DFT results

With rMS-RPBEl, we obtain for Ta3Te2 (I4/mmm) a calculated VBM–CBM gap of 0.00 eV.
Calculations on Cd8S2O3SeTe2 (Pmm2) with DFT-HSE06 yield a calculated VBM–CBM gap of 0.00 eV.
Calculations on a (010) slab of BeZn2S3 (Imm2) (16.5-Å-thick slab) with DFT-HSE06 yield a calculated VBM–CBM gap of 3.96 eV.
With N12, we obtain for a (010) slab of BaCuBiSe3 (P21/m) (4.2-Å-thick slab) a calculated VBM–CBM gap of 1.51 eV.
With DFT-HSE06, we obtain for Cs2TeCl4Br2 (I4/mmm) a calculated VBM–CBM gap of 3.08 eV.
Calculations on a film with its surfaces parallel to the (10-10) planes of RhPdAs (film thickness ~11 Å, plane indexed on the ordered lattice, Pt replacing the outermost Pd atoms) with DFT-PBEsol yield a calculated VBM–CBM gap of 0.00 eV.
Calculations on Cd2Zn4SSe5 (Cm) with revPBE0 yield a calculated VBM–CBM gap of 2.77 eV.
Calculations on the (010) surface of Ti2Pd3 (Cmcm) (7.0 Å film) with DFT-HSE06 yield a calculated VBM–CBM gap of 0.00 eV.
Calculations on a (100) slab of SrPd2GaSn (P4/nmm) (6.9-Å-thick slab) with DFT-r2SCAN yield a calculated VBM–CBM gap of 0.00 eV.
Calculations on a sheet of Pt2SSe2Te (P21) (4 layers) with r²SCAN+rVV10 yield a calculated VBM–CBM gap of 0.41 eV.
With DFT-r2SCAN, we obtain for a (110) slab of SrGaSb (Pnma) (8.3-Å-thick slab) a calculated VBM–CBM gap of 0.00 eV.
With DFT-PBEsol, we obtain for a (010) slab of CdNiF4 (Cmmm) (10.4-Å-thick slab) a calculated VBM–CBM gap of 0.51 eV.
Calculations on a (010) slab of Ti3B4 (Immm) (6.5-Å-thick slab) with DFT-PBEsol yield a calculated VBM–CBM gap of 0.00 eV.
Calculations on Ca2ScCuO6 (Fm-3m) with PBEsol+DMFT yield a calculated VBM–CBM gap of 1.02 eV.
With SCAN+rVV10, we obtain for a (110) slab of VCo4Al5 (P4/mmm) (7.9-Å-thick slab) a calculated VBM–CBM gap of 0.00 eV.
With HSE06+D3(BJ), we obtain for AsP3 (Pm) (remark: doubtful: the cells may differ in a second way, such as a distortion that only some of them made, so their differences needn't come from the stated change) a calculated VBM–CBM gap of 0.00 eV.
With DFT-HSE06, we obtain for a (11-20) slab of La2PtPd (R-3m) (8.4-Å-thick slab) a calculated VBM–CBM gap of 0.00 eV.
With revPBE0, we obtain for Ge3Si3N8 (Cc) a calculated VBM–CBM gap of 5.62 eV.
With DFT-HSE06, we obtain for a film with its surfaces parallel to the (100) planes of WRh2Co (film thickness ca. 8 Å, {0001} surface in the underlying hexagonal setting, Ir substitution at the outermost Co positions) a calculated VBM–CBM gap of 0.00 eV.
Calculations on a (11-20) slab of NaYSSe (R3m) (6.0-Å-thick slab) with HISS yield a calculated VBM–CBM gap of 2.85 eV.
With DFT-HSE06, we obtain for Pr2Ni2O3N (Fmmm) (remark: doubtful) a calculated VBM–CBM gap of 0.00 eV.
Calculations on a (11-20) slab of CrRh3 (P-6m2) (5.3-Å-thick slab) with HSE03 yield a calculated VBM–CBM gap of 0.00 eV.
Calculations on In3AlSb4 (Amm2) with DFT-HSE06 yield a calculated VBM–CBM gap of 0.57 eV.
Calculations on a film with its surfaces parallel to the (110) planes of calcium stannate (film thickness ~12 Å, plane indexed on the ordered lattice, Sr replacing the outermost Ca atoms) with DFT-r2SCAN (remark: doubtful: the cells may differ in a second way, such as a distortion that only some of them made, so their differences needn't come from the stated change) yield a calculated VBM–CBM gap of 2.56 eV.
Calculations on a (001) slab of BaInSb (Pnma) (9.9-Å-thick slab) with WC yield a calculated VBM–CBM gap of 0.00 eV.
With BEEF-vdW, we obtain for TaTiNb2Zn12 (I4/mmm) a calculated VBM–CBM gap of 0.00 eV.
With DFT-HSE06, we obtain for a (010) slab of Bi3InSe6 (P21/m) (4.1-Å-thick slab) a calculated VBM–CBM gap of 1.90 eV. When Bi1.5In0.5Se3 (alloy, R-3m) is measured, the band gap is 0.6 eV (film, optical).
Calculations on the (001) surface of Pd6Cu2Ge (C2/m) (15.4 Å film) with HISS yield a calculated VBM–CBM gap of 0.00 eV.
With HSE12s, we obtain for a (10-10) slab of ScAg2InO4 (P-3m1) (14.0-Å-thick slab) a calculated VBM–CBM gap of 2.14 eV.
Calculations on a film with its surfaces parallel to the (10-11) planes of MgSnP (film thickness ~8 Å, plane indexed on the ordered lattice, Pb replacing the outermost Sn atoms) with DFT-HSE06 yield a calculated VBM–CBM gap of 0.00 eV.
Calculations on La2AuP2O (C2/m) with r²SCAN+D3(BJ) yield a calculated VBM–CBM gap of 0.00 eV.
Calculations on MgTaN2 (I41/amd) with HSEsol+SOC yield a calculated VBM–CBM gap of 0.00 eV.